First-principles data

Y2AlCr2F15 [Pba2]
functional: HSE06
computed minimum direct energy gap: 5.22 eV

In3GaO6 [R-3]
functional: HSEsol
computed minimum direct energy gap: 3.18 eV
computed E_g^SOC: 3.11 eV
density: 7.14 g cm⁻³

RaSnO3 [Pm-3m]
functional: HSE06
computed minimum direct energy gap: 2.22 eV

Al4SbAs3 [P-43m]
functional: HSE06
computed minimum direct energy gap: 1.36 eV

Li2MgO4Zr [I-4m2]
functional: HSE06
computed minimum direct energy gap: 4.99 eV
computed E_g^SOC: 4.77 eV
density: 4.06 g cm⁻³
energy relative to competing phases: 22 meV per atom

In4Sb3As [P-43m]
functional: HSE06
computed minimum direct energy gap: 0.23 eV
computed E_g^SOC: 0.00 eV

ZnIn2S4 [I-4]
functional: HSE06
computed minimum direct energy gap: 2.66 eV
lab value: ZnIn2S4 (hexagonal, P63mc): band gap = 2.5 eV (powder, 300 K, UV-Vis diffuse reflectance)

MgAl2GeO6 [R-3]
functional: HSE06
computed minimum direct energy gap: 5.10 eV
computed E_g^SOC: 5.08 eV

rhenium heptoxide [P2_1/m]
functional: HSE06
computed minimum direct energy gap: 4.17 eV

Hf2O3Te [Pca2_1]
functional: HSE06
computed minimum direct energy gap: 1.96 eV

Cr4Ni3O9 [C2/c]
functional: HSE06
computed minimum direct energy gap: 4.04 eV

B2FNO [Cmcm]
functional: HSE06
computed minimum direct energy gap: 6.76 eV